Computed values

Formula; Symmetry; System; Method; Theoretical smallest direct gap [eV]; measured
orthorhombic CdAgPO4; Cmcm; (001) biaxial strain, ε = -1%; HSE06@PBE; 3.650; -
cubic barium zirconate; -; -; HSE06@PBE; 5.234; smallest direct gap = 4.89 eV (cubic perovskite, UV-visible transmittance)
CaSnHf2O6; Amm2; -; HSE06@PBE; 4.329; -
antifluorite sodium sulfide; -; -; rSCAN; 2.924; -